Calculated properties

Measurements on CdSiO3 (P21/c) find a volume of 12.62 Å³/atom (293 K, diffraction). At the DFT-PBE level, cadmium metasilicate (CdSiO3) (C2/m, No. 12) shows a volume of 11.2 Å^3/atom. According to GLLB-SC, Ca5As3H (P63/mcm, No. 193) (+2% biaxial strain in the (0001) plane) has a reciprocal of the direction-averaged inverse hole effective mass of 0.281 m0.